When a gold-for-boron substitution (AuB) in zincblende boron monoarsenide (site fraction 1/27) is calculated with r2SCAN+rVV10 (remark: doubtful), the net spin magnetisation per cell is 0.296 Bohr magnetons and the maximum local spin moment is 0.031 Bohr magnetons.
When the CaAg2TeSe4(110) surface (Imma, #74) (11.3 Å thick) is calculated with r2SCAN+rVV10, the EA is 4.88 eV.
When KNbP2O8 (C2/c, #15) is calculated with HSE12, the calculated largest gap near E_F is 4.929 eV and the calculated occupied-unoccupied gap is 4.929 eV.
When Mg3Y3IrAgCu (P3, #143) is calculated with r2SCAN, the a-axis length is 7.526 Å and the c-axis length is 4.009 Å.
When a neutral germanium self-interstitial (Ge_i) in SnGe3C2 (P3m1, #156) (24-atom supercell) is calculated with WC, the D(E) averaged from about 0.4 eV below to about 0.4 eV above E_F is 0.160 states/eV per atom.
When Al25Te2P27 (Cm, #8) (two dopants in close proximity) is calculated with BLYP (remark: doubtful: it includes the strain energy of another functional's geometry), the pairwise interaction energy ΔE_int (positive = repulsive) is -0.845 eV.
When a selenium-for-oxygen substitution (SeO) in Zn2BiSbO6 (R-3, #148) (site fraction 1/18) is calculated with r2SCAN, the substitutional energy is 2.55 eV.
When vanadium metal (Im-3m, #229) is calculated with BEEF-vdW, the D(E) averaged from about 0.4 eV below to about 0.4 eV above E_F is 1.732 states/eV per atom.
When a gallium-for-arsenic substitution (GaAs) in ZrNi5As (P4/mmm, #123) (site fraction 1/4) is calculated with vdW-DF-cx (remark: doubtful: it includes the strain energy of another functional's geometry), the substitutional energy is 0.08 eV.
We ran PET-MAD-S 1.6 (machine-learned potential) on HfTl2Ga (Fmmm, #69) and found that its elastic tensor component C44 is 26.79 GPa, its isotropic Poisson ratio (VRH) is 0.304, its polycrystalline P-wave velocity is 3.087 km/s, its polycrystalline transverse sound velocity is 1.639 km/s and its elastic-constant Debye temperature T_D is 195.9 K.
When an antimony-for-phosphorus substitution (SbP) (site 1 of 6) in Ga7P6As (Cm, #8) (site fraction 1/12) is calculated with optPBE-vdW, the substitutional energy is 0.96 eV.
We ran r2SCAN on a neutral aluminum-site vacancy (VAl) (site 1 of 2) in Ti2TaRu6Al3 (P-3m1, #164) (pure-element reservoirs, 36-atom supercell) and found that its E_f is 5.44 eV.
We ran HSE06 on the (101) surface of Ta2Al (I4/mcm) (5.9 Å film) and found that its D(E) averaged from about 0.2 eV below to about 0.2 eV above E_F is 0.555 states/eV per atom.
We ran r2SCAN on ZrCoGa (P-62m, #189) and found that its D(E) averaged from about 0.2 eV below to about 0.2 eV above E_F is 0.655 states/eV per atom.
We ran HSE06 on RbSnCl2I (P21/m, #11) and found that its calculated band gap E_g is 2.66 eV.
We ran LDA on a substitutional Zn impurity at the B site (site 1 of 3) in Al1 B1 N2 (Imm2, no. 44) (25% Zn-doped) (remark: doubtful) and found that its net spin magnetisation per cell is 0.105 Bohr magnetons and its maximum local spin moment is 0.045 Bohr magnetons.
Experiment gives PtS2 (P-3m1) a volume of 18.26 Å³/atom (diffraction). When 1T-PtS2 (P-3m1) is calculated with PET-MAD-S 1.6+D3(BJ) (machine-learned potential), the V/N is 18.5 Å³/atom.
We ran r2SCAN on a (001) thin film of Nb2VC2 (thickness: approx. 11 Å, indexing: ordered cell, substitution: Ta for outermost V) and found that its workfunction is 3.10 eV.
We ran r2SCAN+D3(BJ) on an ultrathin sheet of Sn2PtS6 (C2/m, #12) (1L) and found that its directional harmonic mean hole mass ⟨1/m_h*⟩⁻¹ is 0.507 m0.
When the Y4PdAg2Ga(10-10) surface (R-3m, #166) (7.2 Å thick) is calculated with HSE06, the D(E) averaged from about 0.2 eV below to about 0.2 eV above E_F is 0.527 states/eV per atom.
We ran r2SCAN on a copper-for-palladium substitution (CuPd) in MgPd3Au3 (P63/m, #176) (site fraction 1/12) and found that its a-axis length is 7.463 Å, its c-axis length is 4.702 Å, its average distance from the dopant site to its 12 nearest neighbors is 2.809 Å and its change in average atomic volume is -0.544 %.
We ran r2SCAN on the BaPt3As(110) surface (Cmcm, #63) (10.9 Å thick) and found that its surface energy is 0.75 J/m².
We ran HSE06 on Mg substituting for Ru in RuAl2 (I4/mmm) (1 in 9) and found that its substitutional energy is 3.68 eV.
When the HfPdSi2(010) surface (Pmc21, #26) (13.9 Å thick) is calculated with r2SCAN+rVV10+SOC, the workfunction is 3.50 eV.
When MgBeSn2As4 (I-4, #82) is calculated with r2SCAN, the calculated band gap E_g is 0.90 eV.
We ran DD-r2SCANH on Be5Zn5S8Te2 (Cm, #8) and found that its calculated largest gap near E_F is 2.332 eV and its calculated occupied-unoccupied gap is 2.332 eV.
When a neutral silicon antisite on the gold site (SiAu) in LaYAuSi3 (Fmmm, #69) (24-atom supercell) is calculated with HISS+SOC, the D(E) averaged from about 0.4 eV below to about 0.4 eV above E_F is 0.265 states/eV per atom.
In the lab, SiC (P63mc) shows a band gap of 3.2 eV (4H, 298 K). We ran PBEsol+D3 on 4H-carborundum and found that its calculated largest gap near E_F is 2.112 eV and its calculated occupied-unoccupied gap is 2.112 eV.
When the lithium monophosphide(010) surface (P21/c, #14) (7.4 Å thick) is calculated with r2SCAN, the average nearest-neighbor distance is 2.349 Å, the film thickness (nucleus to nucleus) is 6.315 Å and the shortest interatomic distance d_min is 2.098 Å.
We ran LDA on Hf3TaNb3C7 (Cm, #8) and found that its D(E) averaged from about 0.4 eV below to about 0.4 eV above E_F is 0.286 states/eV per atom.
When a neutral niobium-site vacancy (VNb) (site 4 of 5) in Ta2Nb9 (C2/m, #12) (33-atom supercell) is calculated with r2SCAN, the mean radial displacement of the defect's first coordination shell (positive outward) is -0.104 Å and the largest displacement magnitude among host-lattice atoms is 0.139 Å.
When an ultrathin sheet of Zr2SeTe3 (P-3m1, #164) (2L) is calculated with rVV10, the D(E) averaged from about 0.2 eV below to about 0.2 eV above E_F is 0.206 states/eV per atom.